HSE12 run on Sr4MgSe5 in R-3m, on the lattice of Ca4MgSe5 finished: calculated lowest direct band-gap energy E_dir = 3.729 eV
DFT-LDA run on LaS2 in C2/m finished: calculated lowest direct band-gap energy E_dir = 2.235 eV
HISS+SOC run on Ga6AlAsSb6 in Imm2, +1% uniaxial strain along [100] finished: calculated lowest direct band-gap energy E_dir = 1.164 eV, ΔE vs. the undeformed cell = 0.883 meV atom⁻¹, σ_uniaxial (tensile > 0) = 1.024 GPa
DD-RSH-CAM run on SrMg2SbBi in P3m1, in the BaMg2SbBi lattice finished: calculated lowest direct band-gap energy E_dir = 1.266 eV
HSE06 hybrid DFT run on Ba2Cu3AgO4 in C2/m, uniaxial strain ε = +1% along [010] finished: calculated lowest direct band-gap energy E_dir = 2.814 eV
MS0 run on GaAlPSb in P-4m2, under an applied pressure of 4.5 GPa finished: calculated lowest direct band-gap energy E_dir = 0.836 eV
HSE06 hybrid DFT run on Mg3V2O8 in Cmce, biaxially strained by +1.5% in the (100) plane finished: calculated lowest direct band-gap energy E_dir = 4.937 eV [experiment: unstrained Mg3V2O8 (Cmce): optical gap 3.85 eV (fundamental absorption boundary, optical absorption)]
HISS run on Hg3MoN4 in Pmn2_1 finished: calculated lowest direct band-gap energy E_dir = 1.790 eV, harmonic mean of the directional hole effective masses = 1.129 mₑ
TPSSh run on YIn2GaN4 in P3m1, on the lattice of ScIn2GaN4 finished: calculated lowest direct band-gap energy E_dir = 1.419 eV
HISS+SOC run on Bi3SbO2Te4 in Cm, in the Bi3SbO2Se4 lattice finished: calculated lowest direct band-gap energy E_dir = 0.513 eV
r2SCAN+rVV10 run on SrGe4O9 in C2, on the lattice of CaGe4O9 finished: calculated lowest direct band-gap energy E_dir = 4.222 eV
DFT (PBEsol) run on Ba3Lu4O9 in R3, [1-100], [0001] shear strain component = +1.5% finished: calculated lowest direct band-gap energy E_dir = 3.424 eV [experiment: unstrained Ba3Lu4O9 (R3): band gap 5.64 eV (powder, diffuse reflectance)]
DD-RSH-CAM run on BaPdF6 in Fm-3m finished: calculated lowest direct band-gap energy E_dir = 9.100 eV
HSE06 hybrid DFT run on RbKAuAs in P2_1/m, biaxially strained by -0.75% in the (010) plane finished: calculated lowest direct band-gap energy E_dir = 1.596 eV
DFT-LDA run on Rb2AgAsF6 in Fm-3m, in the Rb2NaAsF6 lattice finished: calculated lowest direct band-gap energy E_dir = 2.994 eV
TASK run on Mg3HgSe4 in P-43m, biaxially strained by +2.4% in the (111) plane finished: calculated lowest direct band-gap energy E_dir = 2.338 eV